Calculated properties

Compound & Symmetry & System & Functional & Remark & Result & measured \\
\hline
RhCo$_2$ & No. 227 & (311) surface & r2SCAN meta-GGA & - & E$_{surf}$ 2.41 J/m2 & - \\
NaNiPO$_4$ (sodium nickel phosphate) & No. 43 & transition: Néel & HSE06 fit to orders & - & Curie-Weiss temperature from HSE06 energy mapping -45 K & - \\
ordered ScVSn$_{0.5}$Ge$_{0.5}$ & No. 107 & - & r2SCAN meta-GGA & - & bulk elastic modulus 89 GPa & - \\
Fe3(PO4)(OH)6·3H2O & R3m & bands: r2scan & r2SCAN meta-GGA & - & bandwidth W of the frontier d states 4.36 eV; magnitude of the largest tight-binding hopping matrix element of the frontier d bands 0.434 eV; spread in frontier d-orbital energies ε$_d$ 2.88 eV & - \\
Rh$_3$CoFe$_4$ & No. 229 & double counting: fixed, bands: r2scan, kelvin: 600 & r²SCAN+DMFT at 600 K with a fixed double counting & - & DMFT magnetic-ion character of the band-edge states (lesser of the two edge values, 0 if there is no gap or a broad band defines it) 0.00 %; average long-lived magnetic moment of the Fe atoms from DMFT 2.70 μB & - \\
Cu2Cd3O5 & C2/c & start: r²SCAN+U & spin-polarised G0W0 from r²SCAN+U (with r²SCAN+U's spin-orbit coupling added) & - & lowest unoccupied d level relative to the conduction band minimum from G₀W₀ on top of r²SCAN+U including spin-orbit coupling 1.81 eV & - \\
Al$_2$Ru$_2$FeMn & No. 123 & - & r2SCAN meta-GGA & - & average volume per atom 13.3 Å³ per atom & - \\
Ga$_2$AgPd & No. 164 & - & r2SCAN meta-GGA & - & crystallographic density D$_x$ 8.72 g/cm^3; decomposition energy ΔE$_d$ (compound minus competing phases) 136 meV atom⁻¹; cohesive energy of the solid 3.37 eV/atom; electronic DOS g(E$_F$) 0.26 per eV per atom & - \\
BaMgSn2Se6 & I4/mcm & - & PET-MAD, harmonic, on a structure that the potential relaxed and DFT didn't & - & lowest Γ-point optical phonon frequency from a machine-learned potential (negative if imaginary) 39 cm⁻¹; ML-potential frequency of the top Gamma-point phonon excluding the LO shift 335 cm⁻¹; lowest cell-doubling zone-boundary phonon frequency (MLIP, imaginary modes shown as negative) 21 cm⁻¹; frequency of the most unstable phonon mode with a machine-learned interatomic potential (negative, or 0 if all modes are stable) 0 cm⁻¹; maximum phonon frequency (machine-learning potential) 344 cm⁻¹; average phonon frequency from a machine-learning interatomic potential 138 cm⁻¹ & - \\
PdB & Fm-3m & - & r2SCAN meta-GGA & - & crystallographic density D$_x$ 8.69 g/cm^3; cohesive energy of the solid 4.72 eV/atom; electronic DOS g(E$_F$) 0.37 per eV per atom & - \\
LiV3OF11 & P21 & - & r²SCAN+U+rVV10 & the magnetic order is undecided & net magnetic moment μ 0.00 μ_B/atom & - \\
Na3FeN2 & Ia-3 & - & r2SCAN meta-GGA & - & G-modulus 45 GPa; Young's modulus 111 GPa & - \\
Hf$_3$LaAs$_4$ & No. 166 & - & r²SCAN+rVV10 & - & average volume per atom 21.8 Å³ per atom & - \\
Ni$_2$BaGe & No. 59 & - & r2SCAN meta-GGA & - & ΔH$_f$ -0.39 eV/atom & - \\
SnCrF$_7$ & No. 4 & - & r²SCAN+U+rVV10 & - & average volume per atom 11.9 Å³ per atom & - \\
Cu$_2$(OH)$_3$Cl (copper oxychloride) & No. 11 & - & r²SCAN+rVV10 & - & average volume per atom 10.7 Å³ per atom & volume = 10.92 Å³/atom (diffraction) \\
MoBi$_2$O$_5$ & No. 12 & - & r²SCAN+rVV10 & - & ΔH$_f$ -1.60 eV/atom & - \\
ZnGaAlAs2Se & P3m1 & light: 638, lifetime: 1, gap: G0W0, bands: semilocal & G0W0 from r²SCAN, with r²SCAN's spin-orbit correction & - & computed energy gap of the cell's light-absorbing material 1.95 eV & - \\
FeTh & No. 11 & - & GGA-PBEsol & - & average volume per atom 19.9 Å³ per atom & - \\
GaCoY & No. 62 & - & r2SCAN meta-GGA & - & ΔH$_f$ -0.46 eV/atom & - \\
LiZnP (lithium zinc phosphide) & No. 216 & - & r2SCAN meta-GGA & - & crystallographic density D$_x$ 3.69 g/cm^3; decomposition energy ΔE$_d$ (compound minus competing phases) -132 meV atom⁻¹; cohesive energy of the solid 2.80 eV/atom & - \\
Fe3CoAs4 & Pm & - & r2SCAN meta-GGA & the magnetic order is undecided & largest local moment 2.24 μB; magnetisation μ$_{0M}$ 0.00 T; Fermi-level spin polarization magnitude 0.00 %; min(E$_{non}$-FM) − E$_{FM}$ -109 meV per magnetic atom & - \\
TiCa$_3$O$_4$ & No. 2 & - & r²SCAN+U & - & average volume per atom 12.9 Å³ per atom & - \\
NiTi$_2$B$_3$ & No. 63 & (151) surface, nonmagnetic calculation & r2SCAN meta-GGA & - & work function φ 4.24 eV & - \\
Fe$_{17}$K$_{13}$O$_{32}$ & No. 82 & - & r²SCAN+U & - & G-modulus 23 GPa; Young's modulus 61 GPa & - \\
rhombohedral BiFeO3 & R3c & - & HSE06 hybrid DFT & - & computed direct band gap 3.43 eV & - \\
Zn$_3$O$_2$Te & No. 139 & - & r²SCAN+rVV10 & - & computed direct band gap 1.67 eV & - \\
Al$_4$ZnAs$_4$Se & No. 160 & - & r²SCAN+rVV10 & - & crystallographic density D$_x$ 4.04 g/cm^3; decomposition energy ΔE$_d$ (compound minus competing phases) 3 meV atom⁻¹; cohesive energy of the solid 3.81 eV/atom & - \\
CuLi$_5$O$_3$ & No. 156 & - & r2SCAN meta-GGA & - & bulk elastic modulus 92 GPa & - \\
Ti$_2$HfS$_6$ & No. 162 & - & r²SCAN+rVV10 & - & percentage of the positive CTE contribution offset by negative-Grüneisen modes at 300 K (r2SCAN) 0.00 %; r²SCAN coefficient of thermal expansion along the direction of lowest expansion at 300 K 13.5 ppm/°C; largest principal thermal expansion coefficient at 300 K calculated with r2SCAN 23.9 ppm/°C & - \\
PdFeBi$_2$O$_6$ & No. 14 & - & r²SCAN+U+rVV10 & - & largest local moment 3.89 μB; magnetisation μ$_{0M}$ 0.00 T; Fermi-level spin polarization magnitude 0.00 %; min(E$_{non}$-FM) − E$_{FM}$ -95 meV per magnetic atom & - \\
Nb2MoO7 & P21/c & - & r²SCAN+rVV10 & - & ΔH$_f$ -2.70 eV/atom & - \\